Calculated properties

| Formula | Symmetry | Case | expt. | Functional | Remark | Result |
|---|---|---|---|---|---|---|
| Bi2Sn2STe4 | P-3m1, No. 164 | - | - | PBE0 | - | calculated VBM–CBM gap 1.30 eV |
| CoFe2Ge | P4/mmm, No. 123 | on the lattice of Fe2SiGe | unstrained CoFe2Ge (F-43m): saturation moment per atom 1.25 μB (polycrystal, 5 K, SQUID magnetometry at 5 T) | r2SCAN+SOC | - | magnetic moment per atom 1.67 μB per atom |
| SnGeC | P3m1, No. 156 | - | - | vdW-DF3-opt2 | - | formation enthalpy 1.05 eV atom⁻¹ |
| Pt3Sc2Mg2 | R-3m, No. 166 | - | - | PET-MAD-S 1.6 (machine-learned potential) | - | volume 18.6 Å3/atom |
| SnSiO3 | R-3, No. 148 | - | - | LDA | - | mh* (harmonic average over directions) 0.494 m_e |
| ZnNiAs | F-43m, No. 216 | - | - | MACE-MPA-0 (machine-learned potential) | - | volume 15.5 Å3/atom |
| antiperovskite GaCr3N | - | - | - | r2SCAN | - | DOS within ~0.2 eV of EF 0.933 states/eV per atom; VRH shear modulus G 121.2 GPa; modulus of elasticity (Hill average) 314.7 GPa; C11 507.5 GPa; C12 137.2 GPa; C44 90.63 GPa |
| TiSi2-type titanium digermanide | - | +1% biaxial strain in the (001) plane | - | PBEsol | without LO-TO splitting | highest Γ-point phonon frequency 317 cm⁻¹ |